Calculated properties

compound; symmetry; system; functional; result; measured
Al2Ti3B4N3; P-3m1, no. 164; -; GGA-PBE; total magnetic moment per atom 0.0 Bohr magnetons per atom; -
NbSr2HO3; Immm, no. 71; -; r2SCAN linear response, mean field; T_N^MFA (linear response) 735 K; -
BiCaNa; F-43m, no. 216; -; r2SCAN+rVV10; static k value 10; -
As3SeCl; P31m; -; r2SCAN+D4; ρ 4.05 g/cm3; -
PtNi2O6; P-31m, no. 162; -; r2SCAN+rVV10; incompressibility 87 GPa; -
ε-VO5P; Cc, no. 9; -; r²SCAN; "ρ 3.29 g/cm3; decomposition energy (negative if stable) -72 meV atom⁻¹; atomization energy per atom 5.61 eV per atom"; -
Eu2CaH6; P-62m, no. 189; -; r2SCAN+rVV10; "ρ 5.18 g/cm3; decomposition energy (negative if stable) 4 meV atom⁻¹; atomization energy per atom 3.04 eV per atom"; -
Ru2RbO5F; I41md, no. 109; -; r²SCAN; total magnetic moment per atom 0.0 Bohr magnetons per atom; -
Cu4Pt3Pd4; C2/m, no. 12; (001) face; learned potential, on a structure that it relaxed and DFT didn't; E_ads of CO (MLIP energy and geometry, no DFT relaxation) -1.56 eV; -
Cd2Mg2SeS3; P-4m2, no. 115; -; r2SCAN+rVV10; heat of formation -1.2 eV per atom; -
Cd2CsSe3; C2/m, no. 12; no spin; r2SCAN+rVV10; heat of formation -0.8 eV per atom; -
AgNa3S2; Ibam, no. 72; -; GGA-PBE; heat of formation -0.9 eV per atom; -
CoNa2F6; P42/mnm, no. 136; -; PBE+U; total magnetic moment per atom 0.0 Bohr magnetons per atom; -
Li3Si; P42/mnm; -; GGA-PBE; heat of formation -0.2 eV per atom; -
Cs2AsF5; Cm, no. 8; -; GW (G0W0@r2SCAN); calculated band gap 8.0 eV; -
Au3SI; R3m, no. 160; -; HSE; calculated band gap 3.2 eV; -
Cs2CoO3; C2/m; -; r2SCAN+U; "largest site-resolved magnetic moment 2.84 μ_B; μ_0M 0.00 T; min(E_non-FM) − E_FM -289 meV per magnetic atom"; -
K2NaGdCl6; I4/m; -; r2SCAN+rVV10; calculated smallest valence-to-conduction band separation at the same k-point 4.52 eV; -
Ti3CrN4; Pm-3m, no. 221; -; r²SCAN; total magnetic moment per atom 0.3 Bohr magnetons per atom; -
CdZnSiTe4; I-4; -; r²SCAN; "ρ 5.37 g/cm3; decomposition energy (negative if stable) 32 meV atom⁻¹; atomization energy per atom 2.66 eV per atom"; -
Rb3Pd2Au5; Cmmm; -; r²SCAN; "ρ 9.04 g/cm3; decomposition energy (negative if stable) 18 meV atom⁻¹; atomization energy per atom 3.00 eV per atom; N(E_F) 0.20 per eV per atom"; -
RhReSrSi2; P4/nmm, no. 129; -; r²SCAN; "modulus of rigidity 49 GPa; Young's modulus E 126 GPa"; -
NiRb2F5; P4/mmm, no. 123; -; r2SCAN+U; volume per atom 18 Å³/atom; -
Pb2(SO4)F2; C2/c; -; r2SCAN+rVV10; volume per atom 14 Å³/atom; volume = 14.53 Å³/atom (diffraction)